Calculations on cesium hexafluoroiridate(IV) (Cs<sub>2</sub>IrF<sub>6</sub>) (space group Fm-3m, cubic) with mBEEF yield a mean density of states in a window of roughly ±0.2 eV centred on E<sub>F</sub> of 0.914 states/eV per atom, a degree of spin polarisation around E<sub>F</sub> of -99.98 % and a maximum site-projected spin moment of 0.719 μ_B.
With MACE-MPA-0 (machine-learned potential), we obtain for Zr2AlO (space group P63/mmc) (remark: doubtful: it relaxed to a cell whose proportions differ from the given one's by over 8%) a ΔE<sub>f</sub> of -1.38 eV atom⁻¹.
Calculations on Ba3ZrTi2O9 (space group P-3m1) with PBEsol yield a ΔE<sub>f</sub> of -3.31 eV atom⁻¹.
With r2SCAN, we obtain for yttrium monoselenide (YSe) (space group P6<sub>3</sub>mc, hexagonal) an atomic volume of 31.8 Å³ per atom. When YSe (Fm-3m) is measured, the volume is 23.19 Å³/atom (diffraction).